[HISS] Y₄Zn₃Ga (No. 166): density of states within about 0.4 eV of the Fermi level = 0.519 states/eV per atom
[PBEsol+D3(BJ)] K₂MgGeSe₄ (No. 121), (100) facet, 11.9 Å thick (remark: doubtful: it includes the strain energy of another functional's geometry): surface energy = 0.5 J/m²
[HISS] Pd₃AuSn, slab model of the (001) surface, ca. 9 Å thick, in the ordered crystal's own setting: calculated band gap = 0.0 eV
[DFT-HSE06] AgS2 (P2/c): calculated widest gap near the Fermi level = 1.284 eV, calculated gap between filled and empty levels = 0.000 eV
[r2SCAN+rVV10] CaNiPN (No. 129), (100) facet, 10.9 Å thick: work function = 3.4 eV
[PET-OMAD-S (machine-learned potential)] Ta8CuN9 (R3m), close pair: interaction energy of the pair (negative for attraction) = -0.813 eV
[r2SCAN+SOC] NaAuSe2 (P21/c) (remark: doubtful: it includes the strain energy of another functional's geometry): energy of formation = -0.6 eV per atom
[DFT-PBEsol] Zr₂S (No. 164): density of states within about 0.4 eV of the Fermi level = 0.560 states/eV per atom
[DFT-r2SCAN] PdNi₅Se₈ (No. 119), Va_Se⁰ (next to 4 Ni), 28-atom supercell, elemental reference states: defect formation energy = 1.8 eV
[HISS] ZrPd₆Au₂ (No. 12), (100) facet, 12.6 Å thick (remark: doubtful: it includes the strain energy of another functional's geometry): surface energy = 1.5 J/m²
[DFT-r2SCAN] LaAgAsF, (100) film, about 8 Å thick (on the ordered crystal's own axes), with H for the outermost F: work function = 3.6 eV
[DFT-PBEsol] CoCrP₂ (No. 11): energy of formation = -0.7 eV per atom
[rVV10] Ti₂Pt₃S₅Se₅ (No. 1), Bi_Ti (next to 3 S and 3 Se), 1 in every 4 substituted: substitution energy = 3.4 eV
[DFT-PBEsol] SrCaGe (No. 189): volume = 30 Å³ per atom [observed: SrCaGe (Pnma): volume = 30.77 Å³/atom (diffraction)]
[DFT-r2SCAN] MgCd₂Cl₆, Va_Cl⁰ (next to 3 Cd) in a sheet, 27-atom supercell, elemental reference states: defect formation energy = 3.7 eV
[vdW-DF2] Ni₆Cu₅Al (No. 71), (001) facet, 16.0 Å thick: work function = 5.2 eV
[rVV10] ordered MoSe₀.₅Te₁.₅ (No. 6), nanosheet, 1L (remark: doubtful): work function = 4.6 eV
[DFT-r2SCAN] Co₂PtCu₅ (No. 65), Zn_Co (next to 2 Co and 10 Cu), 1 in every 8 substituted: lattice constant a = 5.138 Å, lattice constant b = 7.284 Å, lattice constant c = 5.180 Å, mean distance from the doped site to its 12 nearest neighbours = 2.580 Å, change in volume per atom = 0.501 %
[DD-r2SCANH] La₃BiO₆ (No. 148): calculated widest gap near the Fermi level = 4.558 eV, calculated gap between filled and empty levels = 4.558 eV
[DFT-r2SCAN] La4PdAg3 (P4/mmm), Au substituting for Ag (14-fold site), 1 in 12: lattice constant a = 3.764 Å, lattice constant c = 15.18 Å, mean distance from the doped site to its 14 nearest neighbours = 3.510 Å, change in volume per atom = -0.280 %
[GAM] VFe₂SnPb₂ (No. 38): net moment = 1.0 μB per atom
[rVV10] Hf₂TiS₂Se₄ (No. 12), nanosheet, 2 layers thick: ionization potential = 5.7 eV
[DFT-PBEsol] La₄AgAu₃Si₄ (No. 44): density of states within about 0.4 eV of the Fermi level = 0.571 states/eV per atom, highest zone-centre vibration of the computed cell = 313.4 cm⁻¹
[DFT-HSE06] Cd2HgSSe2 (P3m1), (11-20) surface, 8.5 Å film: calculated band gap = 1.9 eV